Calculated properties

Within PBE+D3, rhombohedral Al2NP in R3m, #160 is found to have a volume of 15.2 Å³ per atom. Within GW (G₀W₀@PBE), diamond (C) is found to have a theoretical band gap of 5.50 eV. As measured, it has a band gap of 5.47 eV (diamond, undoped). An isolated sheet of VWSe4 was studied in vdW-DF-cx, where its density of states within about 0.2 eV of the Fermi level equals 0.538 states/eV per atom, its spin polarisation near the Fermi level equals -7.38 % and its largest spin moment on one atom equals 0.582 μB. cubic perovskite SrNbO3 in Pm-3m (at 5 GPa) was studied in PBE, where its volume equals 13.0 Å³ per atom. Measurements on SrNbO3 (Pnma) at ambient pressure find a volume of 13.07 Å³/atom (diffraction). An isolated sheet of CuInS2 was studied in HSEsol, where its theoretical band gap equals 2.35 eV. hexagonal LaAg2 in P6/mmm, #191 was studied in PBEsol, where its energy of formation equals -0.27 eV per atom. sulphotsumoite (Bi3Te2S) was studied in PBE+D3(BJ), where its lowest optical phonon at the zone centre (negative if imaginary) equals 18.69 cm⁻¹. Si3GeSn2 in Imm2 (+3% uniaxial strain along [010]) was studied in PBEsol, where its lattice constant a equals 4.043 Å, its lattice constant b equals 4.263 Å, its lattice constant c equals 17.47 Å, its density equals 4.350 g/cm³, its mean distance to the nearest neighbour equals 2.474 Å and its shortest distance from Si to its first shell of neighbours equals 2.399 Å. rhombohedral YGa3O6 in R3, #146 was studied in r2SCAN+D3(BJ)-ATM (remark: doubtful), where its hole mass (harmonic mean over directions) equals 2.767 m_e. Within revTPSS, zinc-blende SiGe (pressure: 1 GPa) is found to have a volume of 21.3 Å³ per atom. tetragonal Si5C3Ge2 in I-4m2, #119 (pressure: 6 GPa) was studied in PBE, where its volume equals 13.6 Å³ per atom. Within PBEsol, CaF2 in Fm-3m (at 2.5 GPa) is found to have a static permittivity of 7.4. In the lab, CaF2 (Fm-3m) at ambient pressure shows a static permittivity of 6.8 (at 100 kHz). Within r2SCAN, trigonal Al3NAsSb in P3m1, #156 (remark: doubtful: the cell is unstable against strain in DFT) is found to have an elastic constant C11 of 22.60 GPa, an elastic constant C12 of 132.9 GPa, an elastic constant C13 of 52.81 GPa, an elastic constant C33 of 183.3 GPa and an elastic constant C44 of 28.75 GPa. tetragonal Cd2HgSSe2 in I-4m2, #119 was studied in SevenNet-l3i5 (machine-learned potential), where its shear modulus (Hill average) equals 14.15 GPa, its Young's modulus (Hill average) equals 38.60 GPa, its elastic constant C11 equals 69.87 GPa, its elastic constant C12 equals 30.00 GPa, its elastic constant C13 equals 41.67 GPa and its elastic constant C33 equals 58.19 GPa. Within LAK, cubic Ti4Ge3C in P-43m, #215 (remark: doubtful: it includes the strain energy of another functional's geometry) is found to have an energy of formation of 0.31 eV per atom. Within PBEsol, monoclinic SiCO4 in P21, #4 (biaxial ε∥ = -1.2%, (001) plane) is found to have a lattice constant a of 4.424 Å, a lattice constant b of 4.218 Å, a lattice constant c of 6.250 Å, a density of 2.964 g/cm³, a mean distance to the nearest neighbour of 1.458 Å and a shortest distance from O to its first shell of neighbours of 1.369 Å. Within PBEsol, FePt2Ni in P3m1 is found to have an energy of formation of -0.04 eV per atom. anti-NiAs-type NbN (biaxial ε∥ = +1%, (0001) plane) was studied in PBEsol, where its density of states within about 0.2 eV of the Fermi level equals 0.220 states/eV per atom, its mean Fermi velocity equals 4.751 10⁵ m/s, its energy relative to the unstrained cell equals 4.670 meV/atom and its mean in-plane stress, positive in tension equals 7.185 GPa. tetragonal CsAgF3 in I4/mcm, #140 ((001) in-plane biaxial strain of +2.4%, no out-of-plane cell relaxation) was studied in PBEsol, where its density of states within about 0.2 eV of the Fermi level equals 0.220 states/eV per atom, its energy relative to the unstrained cell equals 4.231 meV/atom and its mean in-plane stress, positive in tension equals 1.558 GPa. orthorhombic PbMgSSe in Pmm2, #25 was studied in PET-OMat-S (machine-learned potential), where its shear modulus (Hill average) equals 17.99 GPa and its Young's modulus (Hill average) equals 45.85 GPa. Within PET-OMat-S+D3(BJ) (machine-learned potential), orthorhombic Al5P4As in Imm2, #44 is found to have a bulk modulus of 85 GPa. Within PBE+D3(BJ), trigonal VSnS3Se in P3m1, #156 (remark: doubtful: the average over energy may be far from the value at the Fermi level itself, and can even change the other way) is found to have a density of states within about 0.2 eV of the Fermi level of 0.259 states/eV per atom. CuAu-ordered InGaP2 was studied in PBEsol, where its theoretical smallest direct gap equals 0.887 eV. Measurements on Ga0.5In0.5P (alloy, F-43m) find a band gap of 1.98 eV. Within HSE06@PBE, trigonal Cd2Zn2S3Se in P3m1, #156 is found to have a theoretical band gap of 1.65 eV.